Computed values

[HSE06] orthorhombic Sr₂Si: formation energy per atom = -0.4 eV/atom; vs experimental value: formation enthalpy = -119.1 kJ/mol (powder, 298 K, Knudsen effusion mass spectrometry and weight loss)
[r²SCAN+rVV10] orthorhombic GaEu₂Si in Amm2: formation energy per atom = -0.6 eV/atom
[r2SCAN] rhombohedral Al₁₀Ba₇ in R3̄m: formation energy per atom = -0.3 eV/atom
[r²SCAN+rVV10] rhombohedral ScLuO₂ in R3̄m: formation energy per atom = -3.2 eV/atom